{"compound": "tausonite (strontium titanate)", "system": "-0.8% biaxial strain in the (001) plane", "method": "rigid-ion Morse (force field)", "volume [Å³ per atom]": 12, "observed": "unstrained SrTiO3 (Pm-3m): volume 11.91 Å³/atom (diffraction)"}
{"compound": "InN2Y", "space_group": "P-4m2", "method": "MACE-MPA-0+D3(BJ) (machine-learned potential)", "elastic constant C44 [GPa]": 30.87}
{"compound": "Fe4PSb", "space_group": "P4mm", "method": "revPBE", "theoretical band gap [eV]": 0.0}
{"compound": "baddeleyite (zirconia)", "system": "-1.5% biaxial strain in the (010) plane, other dimensions held", "method": "DFT-PBE", "energy relative to the unstrained cell [meV/atom]": 6.802, "mean in-plane stress, positive in tension [GPa]": -5.472}
{"compound": "S2Se2VW", "space_group": "P-6m2", "method": "PBE+D3(BJ)", "formation energy [eV per atom]": -0.8}
{"compound": "HfPb3S9Ti2", "space_group": "Cmmm", "method": "DFT-PBEsol", "formation energy [eV per atom]": -0.9}
{"compound": "TiNbCu4Al2", "space_group": "Pmm2", "method": "DFT-PBEsol", "density [g/cm³]": 6.788, "mean distance to the nearest neighbour [Å]": 2.624, "lattice constant a [Å]": 3.741, "lattice constant b [Å]": 3.797, "lattice constant c [Å]": 7.732, "mean distance from the Cu site to its 12 nearest neighbours [Å]": 2.671}
{"compound": "Ta2WMo2", "space_group": "C2/m", "system": "+0.5% biaxial strain in the (001) plane", "method": "DFT (LDA)", "density of states within about 0.2 eV of the Fermi level [states/eV per atom]": 0.491}
{"compound": "Pb2SSe", "space_group": "P4/mmm", "system": "-1% uniaxial strain along [001]", "method": "DFT-PBEsol", "remark": "without LO-TO splitting", "highest zone-center phonon [cm⁻¹]": 113}
{"compound": "Mo2Re2S7Se", "space_group": "P3m1", "method": "PBE+D3(BJ)", "lattice constant a [Å]": 3.146, "lattice constant c [Å]": 24.20, "density [g/cm³]": 6.945, "mean distance to the nearest neighbour [Å]": 2.405}
{"compound": "Bi2GeTe4", "system": "nanosheet, -1% uniaxial strain along a shortest lattice vector", "method": "DFT-PBEsol", "mean distance to the nearest neighbour [Å]": 2.993, "height between the outermost atoms [Å]": 10.97, "shortest distance from Te to its first shell of neighbours [Å]": 2.957, "longest distance from Te to its first shell of neighbours [Å]": 3.232, "transverse strain in the plane [%]": 0.228}
{"compound": "CrSe2", "system": "sheet", "method": "revPBE", "magnetic moment [μB per atom]": 0.7}